Ag2CdSnSTe3 [Cm]; PBEsol; atomic volume 30.2 Å3/atom
HfWNb2C4 [Pmmm]; PET-OMat-S (machine-learned potential); atomic volume 11.4 Å3/atom
Lu3ScS8 [P1]; MACE-MPA-0 (machine-learned potential); formation enthalpy -1.63 eV atom⁻¹
hcp Ag [P63/mmc]; r2SCAN; atomic volume 17.3 Å3/atom; vs experiment: volume = 17.81 Å³/atom (diffraction)
Ba4Pd4Te3Se [Imm2]; PBEsol; atomic volume 27.2 Å3/atom
NaInS2 [P-3m1]; WC; single-crystal elastic constant C13 19.66 GPa; single-crystal elastic constant C33 87.40 GPa; single-crystal elastic constant C44 19.47 GPa; VRH Poisson's ratio 0.271; longitudinal wave velocity of the polycrystalline aggregate 4.640 km s⁻¹; isotropic aggregate VS 2.601 km s⁻¹
VNi [Cmmm]; HISS (remark: doubtful: it relaxed to a cell whose proportions differ from the given one's by over 8%); atomic volume 11.6 Å3/atom
YScGeO5 [C2/c]; r2SCAN; formation enthalpy -3.11 eV atom⁻¹
CaScCu2Sn2 [P-3m1]; PBEsol; formation enthalpy -0.53 eV atom⁻¹
Mn5Al3 [Im-3m]; r2SCAN; total magnetic moment per atom 2.10 μ_B/atom
Lu2Si2O7 [C2/m]; LDA (remark: doubtful: it includes the strain energy of another functional's geometry); formation enthalpy -3.51 eV atom⁻¹
chalcopyrite CdSnAs2, +3% uniaxial strain along [110], other dimensions held; LDA; total energy per atom referenced to zero strain 7.383 meV atom⁻¹; tension-positive uniaxial stress 2.832 GPa